Simulation summary

When TlI (Cmcm) is measured, the band gap is 2.8 eV. According to rSCAN, thallium iodide (P63/mmc, #194) has a calculated electronic band gap of 3.07 eV.
As measured, ZnMgO2 (alloy, P63mc) has a band gap of 4.5 eV (film). At the GGA-PBE level, ZnMgO2 (R-3m, #166) shows a calculated electronic band gap of 2.44 eV.
In experiments on TiO2 (P42/mnm), the band gap is 3.0 eV (rutile, bulk). According to r2SCANh, rutile titanium dioxide has a calculated electronic band gap of 3.09 eV.
At the rev-vdW-DF2 level, MoW3S2Te6 (Pm, #6) (-2.4% [100] uniaxial strain) shows a calculated electronic band gap of 0.00 eV.
According to HSE06@PBE, W3MoSe8 (P-6m2) (-2% biaxial strain in the (0001) plane) has a calculated electronic band gap of 1.27 eV.
At the rev-vdW-DF2 level, Zr3CN2 (P-3m1, #164) ((11-20) biaxial strain, ε_∥ = +1.5%, ε_⊥ = 0) shows a calculated electronic band gap of 0.00 eV.
At the HSE06@PBE level, AlGaN2 (R3m, #160) shows a calculated electronic band gap of 1.34 eV.
Experiment gives Si (Fd-3m) a band gap of 1.12 eV (diamond cubic, 300 K, absorptance spectroscopy with Tauc analysis). According to WC+SOC, silicon has a calculated electronic band gap of 0.47 eV.